{"compound": "cubic Li2RuIn", "space_group": "F-43m", "method": "SevenNet-l3i5 (machine-learned potential)", "remark": "without LO-TO splitting", "highest Γ-point phonon frequency [cm⁻¹]": 320}
{"compound": "CdP2", "space_group": "P63/mmc", "method": "BEEF-vdW", "remark": "without LO-TO splitting", "highest Γ-point phonon frequency [cm⁻¹]": 511, "lab value": "CdP2 (P43212): highest zone-centre phonon = 465.7 cm⁻¹ (single crystal, infrared reflectance)"}
{"compound": "Ni4TeS3", "space_group": "Pm", "system": "on the lattice of Be4TeS3", "method": "rVV10", "remark": "without LO-TO splitting", "highest Γ-point phonon frequency [cm⁻¹]": 340}
{"compound": "rhombohedral Ag2TeF6", "space_group": "R-3", "method": "HSE06+D3(BJ)", "remark": "without LO-TO splitting", "highest Γ-point phonon frequency [cm⁻¹]": 507}
{"compound": "LuScCu2O2Te2", "space_group": "P4mm", "method": "PBEsol+U+D3(BJ)-ATM", "remark": "without LO-TO splitting", "highest Γ-point phonon frequency [cm⁻¹]": 529}
{"compound": "rhombohedral Ca4N2ClI", "space_group": "R-3m", "system": "+2.4% equibiaxial strain in (11-20)", "method": "HSE", "remark": "without LO-TO splitting", "highest Γ-point phonon frequency [cm⁻¹]": 486}
{"compound": "SnSi5C6", "space_group": "Pmm2", "method": "HISS", "remark": "without LO-TO splitting", "highest Γ-point phonon frequency [cm⁻¹]": 944}
{"compound": "cubic Ba2AlBiO6", "space_group": "Fm-3m", "method": "MACE-MPA-0+D3(BJ) (machine-learned potential)", "remark": "without LO-TO splitting", "highest Γ-point phonon frequency [cm⁻¹]": 620}
{"compound": "orthorhombic barium fluorotitanate (BaTiF6)", "space_group": "Cmme", "method": "GGA-PBEsol", "remark": "without LO-TO splitting", "highest Γ-point phonon frequency [cm⁻¹]": 569}
{"compound": "CaBiS3", "space_group": "C2/m", "system": "on the lattice of CaBiSe3", "method": "r²SCAN", "remark": "without LO-TO splitting", "highest Γ-point phonon frequency [cm⁻¹]": 430}
{"compound": "tetragonal lithium orthoarsenate (Li3AsO4)", "space_group": "I-42m", "method": "GAM", "remark": "without LO-TO splitting", "highest Γ-point phonon frequency [cm⁻¹]": 783, "lab value": "Li3AsO4 (Pnma): highest zone-centre phonon = 888 cm⁻¹ (powder, infrared absorption)"}
{"compound": "orthorhombic HfMoGe", "space_group": "Pnma", "system": "+1.5% [010] uniaxial strain", "method": "r²SCAN", "remark": "without LO-TO splitting", "highest Γ-point phonon frequency [cm⁻¹]": 307}